[r2SCAN+rVV10] Li5PS4Cl2 in Amm2: volume = 18.2 Å³/atom
[r2SCAN] Mn2Pd3 in Cmmm, (011) surface: workfunction = 4.19 eV
[r2SCAN] La3Ni2In3 in C2/m: net magnetic moment μ = 0.00 μ_B/atom
[HSE06] ordered MgSiSb0.5P1.5 in C2: calculated lowest direct bandgap = 1.61 eV
[r2SCAN] SrCa(CO3)2 in Pmc21: volume = 12.3 Å³/atom; vs experiment: volume 12.24 Å³/atom (diffraction)
[r2SCAN] Fe3Ir4 in C2/m: volume = 13.4 Å³/atom
[r2SCAN+U+rVV10] CaCo4(TeO3)4Cl2 in C2/c: largest site-resolved magnetic moment = 2.59 Bohr magnetons, volume magnetization μ_0M = 0.00 T, energy advantage of parallel spin alignment over the best alternative arrangement = -4 meV per magnetic atom
[r2SCAN] NaRhTe2 in P-3m1: volume = 25.1 Å³/atom
[r2SCAN] Ba2GaGeN in P2_1/m: ρ = 5.29 g cm⁻³, formation energy with respect to competing phases = -46 meV/atom, cohesive energy (E_coh) = 3.87 eV per atom
[r2SCAN] β-Y2Si2O7 in C2/m: volume = 13.0 Å³/atom; vs experiment: volume 12.92 Å³/atom (280 K, diffraction)
[r2SCAN+rVV10] LiIn3As2S2 in P-4m2: volume = 25.1 Å³/atom
[r2SCAN] Li6MgI8 in Fm-3m: ρ = 4.12 g cm⁻³, formation energy with respect to competing phases = 18 meV/atom, cohesive energy (E_coh) = 2.76 eV per atom